First-principles data

| Formula | Symmetry | System | Functional | Remark | Result | lab value |
|---|---|---|---|---|---|---|
| SnGe4SeTe4 | Cm | +1% biaxial strain in the (010) plane | GGA-PBE | - | hole mass (harmonic mean over directions) 0.231 m_e | - |
| ordered InGa0.5Al0.5O3 | R3 | - | GGA-PBEsol | - | volume 10.9 Å³ per atom | - |
| La2FeCoSi2 | P-4m2 | -1% (100) biaxial strain | PET-OMat-S (machine-learned potential) | - | volume 19.6 Å³ per atom | - |
| TaZrPt2Te8 | P2/m | - | PET-MAD-S 1.6 (machine-learned potential) | doubtful: it relaxed to a cell whose proportions differ from the given one's by over 8% | shear modulus (Hill average) 11.70 GPa; Young's modulus (Hill average) 30.97 GPa; Poisson's ratio (Hill average) 0.324; longitudinal speed of sound in a polycrystal 2.373 km/s; transverse speed of sound in a polycrystal 1.212 km/s; elastic Debye temperature 131.2 K | - |
| Ta3NbC4 | Pm-3m | - | MACE-MPA-0 (machine-learned potential) | - | lowest optical phonon at the zone centre (negative if imaginary) 113.3 cm⁻¹ | - |
| RuCoNi2 | C2/m | - | GGA-PBEsol | - | density of states within about 0.2 eV of the Fermi level 1.610 states/eV per atom; mean Fermi velocity 2.220 10⁵ m/s | - |
| TbN | Fm-3m | - | WC | - | net magnetic moment 3.10 μB per atom | saturation moment per atom 3.15 μB (0 K) |
| VTaO2Se2 | Cmmm | - | MACE-MPA-0 (machine-learned potential) | - | bulk modulus 76 GPa | - |
| ordered InTe0.5S0.5 | Fmmm | - | PET-MAD-S 1.6 (machine-learned potential) | - | formation energy -0.47 eV per atom | - |
| HgZn5S6 | P3m1 | - | LDA (VWN) | - | mean electron effective mass 0.14 electron masses | - |
| La2TiMnS6 | Fm-3m | - | GGA-PBEsol | - | formation energy -1.46 eV per atom | - |
| CdAl2Se2Te2 | C2 | C2 order with 67% unlike pairs | PET-OMAD-S (machine-learned potential) | - | volume 28.5 Å³ per atom | - |
| ordered Ni2Ge0.5Si0.5 | P-6m2 | external pressure of 5 GPa | GGA-PBEsol | - | density of states within about 0.2 eV of the Fermi level 0.562 states/eV per atom | - |
| Nb2CSi | R-3m | - | GGA-PBEsol | without LO-TO splitting | highest zone-center phonon frequency 666 cm⁻¹ | - |
| WMo3O8 | Pmm2 | - | LDA | - | mean electron effective mass 0.64 electron masses | - |
| Hf2ZrTiO8 | P2/m | - | GGA-PBEsol | - | shortest distance from Hf to its first shell of neighbours 2.059 Å; longest distance from Hf to its first shell of neighbours 2.081 Å | - |
| Pb2FeTaO6 | Pmm2 | -2% biaxial strain in the (010) plane | GGA-PBE | not the ground state | density of states within about 0.2 eV of the Fermi level 0.271 states/eV per atom; spin polarisation near the Fermi level -55.92 %; largest spin moment on one atom 3.434 μB; energy relative to the unstrained cell 6.419 meV/atom; mean in-plane stress, positive in tension -4.002 GPa | unstrained Pb2FeTaO6 (alloy, R3m): ordered moment 3.08 μB (for Fe, 10 K, neutron powder diffraction) |
| HgZnBiCl | P3m1 | - | GGA-PBE | - | density 6.223 g/cm³; mean distance to the nearest neighbour 2.629 Å; lattice constant a 4.676 Å; lattice constant c 7.193 Å; mean distance from the Cl site to its 4 nearest neighbours 2.930 Å | - |
| Ru5Ir | R32 | -2% strain applied along the [11-20] axis | r²SCAN | - | lattice constant a 4.698 Å; lattice constant c 12.91 Å; density 14.28 g/cm³; mean distance to the nearest neighbour 2.647 Å; shortest distance from Ru to its first shell of neighbours 2.645 Å; longest distance from Ru to its first shell of neighbours 2.733 Å | - |
| Au2NiSn | Fm-3m | - | GGA-PBEsol | - | volume 16.5 Å³ per atom | - |
| YFeO3 | Pm-3m | - | GGA-PBE | - | density 5.956 g/cm³; mean distance to the nearest neighbour 2.043 Å; lattice constant a 3.774 Å; mean distance from the Fe site to its 6 nearest neighbours 1.887 Å | YFeO3 (perovskite, Pnma): density 5.667 g/cm³ (from unit-cell volume) |
| wurtzite zinc oxide | P6_3mc | +2.4% strain applied along the [0001] axis | Tersoff (force field) | - | energy relative to the unstrained cell 3.198 meV/atom; uniaxial stress, positive in tension 3.734 GPa | - |
| monoclinic HfO2 | P21/c | - | r²SCAN | - | volume 11.5 Å³ per atom | volume 11.53 Å³/atom (diffraction) |
| AgAuRe2O8 | I-4 | - | GGA-PBEsol | - | lattice constant a 5.412 Å; lattice constant c 11.13 Å; density 8.201 g/cm³; mean distance to the nearest neighbour 1.858 Å | - |
| Fe2Co3Ni3 | Pmmm | +1.2% strain applied along the [100] axis | GGA-PBE | - | lattice constant a 3.569 Å; lattice constant b 3.554 Å; lattice constant c 6.996 Å; density 8.693 g/cm³; mean distance to the nearest neighbour 2.485 Å; shortest distance from Fe to its first shell of neighbours 2.486 Å | - |
| KPb2PF2 | P-6m2 | at 2 GPa | GGA-PBEsol | - | volume 21.1 Å³ per atom | - |
| ZrCd2 | I4/mmm | - | GGA-PBEsol | - | density 8.556 g/cm³; mean distance to the nearest neighbour 3.035 Å; lattice constant a 3.101 Å; lattice constant c 12.76 Å; mean distance from the Cd site to its 10 nearest neighbours 3.056 Å | - |
| ordered ZnS0.875Se0.125 | P3m1 | (0001) biaxial strain, ε∥ = +1.5%, ε⊥ = 0 | MACE-MPA-0 (machine-learned potential) | - | energy relative to the unstrained cell 4.584 meV/atom; mean in-plane stress, positive in tension 2.281 GPa | - |
| ordered NiHf0.5Ti0.5O3 | R3 | -0.8% (0001) biaxial strain | GGA-PBEsol | - | largest spin moment on one atom 1.516 μB | - |
| anatase titanium dioxide | I4_1/amd | - | GGA-PBEsol | - | formation energy -3.16 eV per atom | formation enthalpy -938.7 kJ/mol (298 K, NIST-JANAF thermochemical tables) |
| lithium bismuthate (LiBiO3) | R-3 | - | GGA-PBEsol | - | lowest optical phonon at the zone centre (negative if imaginary) 87.81 cm⁻¹; mean electronic relative permittivity 5.014; long-wavelength refractive index (mean over directions) 2.239 | - |
| Sb2Te3 | R-3m | - | vdW-DF2 | without LO-TO splitting | highest zone-center phonon frequency 149 cm⁻¹ | highest zone-centre phonon 165.3 cm⁻¹ (rhombohedral layered tetradymite type, single crystal, 300 K, Raman spectroscopy) |